Computed values

We ran DFT (PBEsol) on In2GaAlO6 (Cm, No. 8) (biaxially strained by +2% in the (001) plane) and found that its volume is 11.9 Å³ per atom.
When FeMo2 (P-3m1, No. 164) (P-3m1 atomic arrangement with 50% mixed pairs) is calculated with DFT (PBE) (remark: doubtful: it includes the strain energy of another functional's geometry), the energy relative to the P-3m1 order with 67% unlike pairs is -17.59 meV/atom.
We ran DFT (PBE) on SrPbSnTiO6 (I-4, No. 82) (biaxially strained by -1.5% in the (100) plane) (remark: doubtful) and found that its mean electron effective mass is 0.68 electron masses.
We ran DFT (LDA) on fcc platinum and found that its bulk modulus is 311 GPa. In the lab, it shows a bulk modulus of 278.3 GPa (300 K).
When RhCuAl2 (C2/m, No. 12) is calculated with DFT (r2SCAN), the formation energy is -0.48 eV per atom.
When In4ISe2S (Cm) is calculated with LDA (VWN), the calculated band gap is 0.00 eV.
When Ca2FeSbO6 (P21/m) (+4.5% biaxial strain in the (100) plane) is calculated with DFT (PBE) (remark: not the ground state), the longest distance from Sb to its first shell of neighbours is 2.107 Å and the strain normal to the (100) plane is -3.599 %.
We ran PBE+D3 on lithium niobate-type zinc metagermanate (biaxially strained by +2% in the (0001) plane) and found that its volume is 10.2 Å³ per atom.
When NaAlSiO4 (P63, No. 173) is calculated with HSE06@PBE, the calculated band gap is 5.83 eV.
When lithium metaniobate (C2/m, No. 12) (-0.8% axial strain in the [010] direction) is calculated with PET-OMat-S (machine-learned potential), the volume is 12.9 Å³ per atom. In experiments on unstrained LiNbO3 (R3c), the volume is 10.55 Å³/atom (diffraction).
When HoCo2Ge (Pnma) is calculated with DFT (PBE), the volume is 15.6 Å³ per atom.
When InGaP2 (P3m1, No. 156) (P3m1 atomic arrangement with 38% mixed pairs) is calculated with DFT (LDA), the formation energy is -0.27 eV per atom.
When wurtzite beryllium selenide is calculated with DFT (PBE), the elastic constant C33 is 172.9 GPa and the elastic constant C44 is 44.27 GPa.
We ran SevenNet-0 (machine-learned potential) on Sc2BiAlO6 (R3) and found that its volume is 11.8 Å³ per atom.
When VSi5C6 (P3m1, No. 156) (ISPIN = 1) is calculated with DFT (LDA), the density of states within about 0.4 eV of the Fermi level is 0.184 states/eV per atom.
We ran DFT (PBEsol) on a sheet of InSe (+1% uniaxial strain along a shortest lattice vector) and found that its calculated band gap is 1.64 eV.
When InB7N8 (Amm2, No. 38) is calculated with HSE06@PBE, the calculated smallest direct gap is 2.297 eV.
We ran DFT (LDA) on Zr6Al2CO (C2/m, No. 12) (biaxially strained by +1.2% in the (001) plane) and found that its density of states within about 0.2 eV of the Fermi level is 0.645 states/eV per atom, its energy relative to the unstrained cell is 4.093 meV/atom and its mean in-plane stress, positive in tension is 3.128 GPa.
When B2 ruthenium monosilicide is calculated with DFT (PBEsol), the volume is 12.3 Å³ per atom.
We ran RPBE on LaYTi2O6 (P4/mmm, No. 123) (fixed LaYAl2O6 cell) and found that its density of states within about 0.2 eV of the Fermi level is 0.354 states/eV per atom.
When InGaAl2N4 (Cm, No. 8) (biaxially strained by -1% in the (001) plane) is calculated with DFT (PBEsol), the longest distance from Al to its first shell of neighbours is 1.978 Å and the strain normal to the (001) plane is 0.801 %.
We ran DFT (r2SCAN) on PdSe (P63/mmc) (+1% uniaxial strain along [0001]) and found that its mean transverse strain is -0.389 %.
When an ultrathin sheet of lanthanum(II) bromide (strained +4% along both in-plane axes) is calculated with r²SCAN+D3(BJ), the calculated band gap is 0.00 eV.
When NaMoO2 (R-3m, No. 166) is calculated with DFT (PBE), the density of states within about 0.2 eV of the Fermi level is 0.267 states/eV per atom and the mean Fermi velocity is 6.235 10⁵ m/s.